Calculated properties

r2SCAN+U run on Mn3Fe2O8 (C2/m) finished: NV (300 K) = 2.1e+20 cm⁻³, E(VB) − E(VB−1) in the spin channel of the valence-band maximum = 0.16 eV, separation of the valence-band edges of the two spin channels = 0.96 eV
r²SCAN run on MnPdZn₂ (Fm3̄m, No. 225) finished: wavelength of the dip in R(λ) = 460 nm, reflectivity at the dip wavelength = 31 %
r²SCAN run on Mg2PdCuGe2 (Ibam) finished: spectral reflectance R(λ) at 450 nm = 29 %, spectral reflectance R(λ) at 550 nm = 52 %, spectral reflectance R(λ) at 633 nm = 66 %, spectral reflectance R(λ) at 650 nm = 68 %
r²SCAN run on barium hydroxychloride (Pnma, No. 62) finished: electron band mass = 0.59 m₀
r²SCAN run on MnInCrSe₃ (Cmcm, No. 63) finished: minimum Mn–Se interatomic distance = 2.45 Å, minimum Cr–Se interatomic distance = 2.58 Å, minimum In–Se interatomic distance = 3.05 Å
r²SCAN run on Ca2GaGe2 (P4/mbm) finished: ε1 at 633 nm = -2.2, imaginary relative permittivity (2nk) at 633 nm = 18
r²SCAN run on TaMo3BeB3 (Amm2) finished: DOS at EF = 0.41 per eV per atom
r2SCAN+rVV10 run on CsCdAsCl₆ (P312, No. 149) finished: effective mass of holes in the a–b plane = 30 m₀, c-axis hole effective mass = 10 m₀
r2SCAN+rVV10 run on In(NH₃)₃Cl₃ (P1̄, No. 2) finished: electron band mass = 0.51 m₀
r2SCAN+rVV10 run on SrBiAuSe₃ (P2₁/m, No. 11) finished: elastic stiffness C11 = 84.3 GPa, elastic stiffness C12 = 46.8 GPa, elastic stiffness C13 = 26.5 GPa, elastic stiffness C22 = 97.8 GPa, elastic stiffness C23 = 23.9 GPa, elastic stiffness C33 = 73.7 GPa
r2SCAN+U+rVV10 run on KNiFe₂Br₈ (P1, No. 1) finished: magnetic moment = 0.58 μ_B/atom
GW (G0W0 from r2SCAN) run on Sb₂Te₂Se (R3m, No. 160) finished: calculated band gap = 0.61 eV; vs experiment: Sb2Te2Se (alloy, R-3m): band gap = 0.42 eV (98 K, FTIR)
r2SCAN shifted to the HSE06 gap run on Li₃LaNp₂S₆ (C2/m, No. 12) finished: calculated absorption threshold measured from the band-gap energy = 0.13 eV, direct absorption onset at α = 10 μm⁻¹ = 2.09 eV, α at 589 nm (direct transitions only) = 10 per μm, η_max of an ideal 0.5 μm thick solar cell (direct transitions only) = 24.5 %
r²SCAN run on NbPtCuZn (F-43m) (remark: metallic, and in good metals electrons carry most of the heat) finished: ratio of bulk modulus to shear modulus = 6.40, longitudinal sound velocity vL = 4.47 km s⁻¹, shear-wave speed cs = 1.61 km s⁻¹, vm = 1.83 km s⁻¹, characteristic Debye temperature Θ = 222 K, minimum lattice thermal conductivity κ_min = 0.71 W m⁻¹ K⁻¹
r2SCAN+rVV10 run on CuSbTe (C2/m, No. 12) finished: bulk modulus B0 = 26 GPa
r²SCAN run on Ca₃RhIn (Fmmm, No. 69) finished: intraband plasma frequency = 3.81 eV, Fermi velocity vF (rms) = 5.05 ×10⁵ m/s, ρλ = 18.5 ×10⁻¹⁶ Ω m², minimum plasma frequency = 2.86 eV, maximum plasma energy ħω_p = 5.18 eV, resistivity scaling figure of merit ρλ for the best axis = 11.4 ×10⁻¹⁶ Ω m²